First-principles data

Crystal & Symmetry & System & Method & Volume [Å³ per atom] & observed \\
\hline
Sr$_{8}$As$_{5}$I & I$\bar{4}$ & - & r2SCAN+rVV10 & 30.9 & - \\
ScTaN2 & R-3m & no spin & r2SCAN & 10.8 & - \\
SrCu2GeSe4 & Ama2 & - & HSEsol & 23.2 & - \\
thorium oxide telluride & P4/nmm & - & r2SCAN & 24.4 & volume 21.47 Å³/atom (diffraction) \\
Ba$_{12}$V$_{4}$O$_{19}$ & C2/m & - & r2SCAN & 17.9 & - \\
Cu$_{6}$MgS$_{6}$ & R$\bar{3}$m & - & r2SCAN & 16.5 & - \\
CdZnTe2 & I-42d & - & r2SCANh & 31.6 & - \\
LuBi(BO$_{3}$)$_{2}$ & R$\bar{3}$ & - & r2SCAN+rVV10 & 12.0 & - \\